First-principles data

Calculations on AlTaO4 (space group P-4m2) (on the lattice of ScTaO4) with HSE06 yield a computed bandgap of 4.01 eV.
Calculations on Co2Ni2GeSi3 (space group Pm) (-4.5% biaxial strain in the (100) plane, other dimensions held) with MACE-MPA-0 (machine-learned potential) yield a ΔE vs. the undeformed cell of 68.80 meV/atom and a mean in-plane stress σ_∥ (positive = tensile) of -22.78 GPa.
Calculations on rock salt RbCl (space group Fm-3m) with PBE yield a CBM effective mass of 0.43 mₑ. Measurements on it find an electron mass of 1.04 m_e (rock salt, polaron mass).
With PBE+D3(BJ), we obtain for nevskite (BiSe) a unit cell dimension a of 4.221 angstrom, a c of 22.64 angstrom, a crystallographic density D_x of 8.212 g/cm^3, a mean nearest-neighbor separation of 2.935 angstrom, a smallest first-neighbour distance of selenium of 2.871 angstrom and a first-shell Se bond distance (max.) of 3.090 angstrom. In experiments on it, a = 5.99 Å (298 K) and the density is 8.31 g/cm³ (nevskite).
With HSE06@PBE, we obtain for Ge3Si3N8 (space group R3) (-3.6% biaxial strain in the (0001) plane) a computed E_g (direct) of 4.790 eV.
Calculations on GeSb2Te4 (space group I-4m2) with LDA yield a V/N of 30.5 Å³/atom.
With r2SCAN, we obtain for Li2TaNbS6 (space group P4/m) a mean density of states in a window of roughly ±0.2 eV centred on E_F of 0.154 states/eV per atom.
Calculations on CaMgSi (space group Pnma) (-2.25% biaxial strain in the (001) plane) with PBEsol yield a V/N of 21.7 Å³/atom. In the lab, unstrained CaMgSi (Pnma) shows a volume of 22.93 Å³/atom (296 K, diffraction).
With r2SCAN, we obtain for Lu4Y2O9 (space group R3) a CBM effective mass of 0.81 mₑ.
Calculations on Cd4Se3S (space group P-43m) with HSE06@PBE yield a computed E_g (direct) of 1.392 eV.
With MACE-MPA-0 (machine-learned potential), we obtain for CoRh (space group P-6m2) a V/N of 12.9 Å³/atom.
With BLYP+D3, we obtain for MgZn3O4 (space group Pmm2) (+1.5% biaxial strain in the (001) plane, other dimensions held) a computed E_g (direct) of 1.375 eV. Experimentally, MgZn3O4 (alloy, P63mc) has a band gap of 3.83 eV (film, optical absorption).
Calculations on Y3Al4N7 (space group C2/m) with r2SCAN yield a CBM effective mass of 0.39 mₑ.
Calculations on Cd3MnTe4 (space group Pmm2) (+1.5% biaxial strain in the (001) plane) with PBEsol yield a hole effective mass m_h* harmonically averaged over directions of 0.274 mₑ, a largest on-site spin moment of 4.114 Bohr magnetons, a ΔE vs. the undeformed cell of 1.755 meV/atom and a mean in-plane stress σ_∥ (positive = tensile) of 0.564 GPa.
Calculations on HfP2S6 (space group Fdd2) (-0.5% biaxial strain in the (001) plane) with TPSS yield a hole effective mass m_h* harmonically averaged over directions of 1.618 mₑ.
With PBEsol, we obtain for MnZnO2 (space group P3m1) a formation energy per atom of -1.34 eV per atom.
Calculations on Mg3ZnSe4 (space group P4/mmm) with r2SCAN yield a CBM effective mass of 0.27 mₑ.
Calculations on YSc2InN4 (space group I4/mmm) (-1.6% uniaxial strain along [110]) with PBE yield a unit cell dimension a of 4.654 angstrom, a c of 9.347 angstrom, a crystallographic density D_x of 5.737 g/cm^3, a mean nearest-neighbor separation of 2.327 angstrom, a smallest first-neighbour distance of yttrium of 2.327 angstrom and a first-shell Y bond distance (max.) of 2.332 angstrom.
Calculations on Co (space group Im-3m) with revPBE yield a V/N of 11.4 Å³/atom. In experiments on Co (Fm-3m), the volume is 11.13 Å³/atom (diffraction).
With PBE+D3(BJ), we obtain for Cd3HgS2Se2 (space group Pmm2) (+1.5% biaxial strain in the (100) plane, other dimensions held) (remark: doubtful: the gap is so narrow that the bands may be inverted) a hole effective mass m_h* harmonically averaged over directions of 0.114 mₑ.
With PBE, we obtain for Li6MoO6 (space group R-3) (remark: doubtful) a hole effective mass m_h* harmonically averaged over directions of 1.096 mₑ.
With PBE, we obtain for Li2H2NCl (space group Pm) (remark: doubtful) a hole effective mass m_h* harmonically averaged over directions of 0.404 mₑ.
With PBE, we obtain for HfSnSi2O8 (space group I-4m2) a computed bandgap of 2.77 eV.
Calculations on SnBeSe2 (space group R-3m) with MACE-MPA-0 (machine-learned potential) (remark: without LO-TO splitting) yield an ω_max(Γ) of 244 1/cm.
With RPBE, we obtain for NaAgLu2O4 (space group I-4m2) (remark: doubtful: it includes the strain energy of another functional's geometry) a formation energy per atom of -2.21 eV per atom.
Calculations on RhCo4Ni (space group P3m1) (at 4 GPa) with PBEsol yield a V/N of 10.9 Å³/atom.
With r2SCAN, we obtain for orthorhombic GeS (remark: doubtful: it includes the strain energy of another functional's geometry) an energy difference ΔE vs. the rock salt (B1) structure of -109.8 meV/atom.
Calculations on Mo3VS2Te6 (space group Pmm2) (-1.5% biaxial strain in the (010) plane) with rev-vdW-DF2 yield a unit cell dimension a of 3.400 angstrom, a cell length b of 14.00 angstrom, a c of 5.879 angstrom, a crystallographic density D_x of 6.934 g/cm^3, a mean nearest-neighbor separation of 2.596 angstrom and a smallest first-neighbour distance of tellurium of 2.645 angstrom.
With r2SCAN, we obtain for Sr2TiSnO6 (space group P4/mmm) (on the lattice of Sr2PbSnO6) a computed bandgap of 2.06 eV.
With WC, we obtain for BaHg2As2 (space group I4/mmm) (+2.4% uniaxial strain along [110]) a mean density of states in a window of roughly ±0.2 eV centred on E_F of 0.217 states/eV per atom, a ΔE vs. the undeformed cell of 2.032 meV/atom and a uniaxial stress σ (positive in tension) of 1.032 GPa.
Calculations on Nb2Cd3Bi4 (space group P-43m) with MACE-MPA-0 (machine-learned potential) yield a V/N of 31.8 Å³/atom.
Calculations on SnSiGe2 (space group P31m) (+3% biaxial strain in the (0001) plane) with PBEsol yield a unit cell dimension a of 7.330 angstrom, a c of 6.722 angstrom, a crystallographic density D_x of 4.652 g/cm^3, a mean nearest-neighbor separation of 2.485 angstrom, a smallest first-neighbour distance of silicon of 2.418 angstrom and a first-shell Si bond distance (max.) of 2.588 angstrom.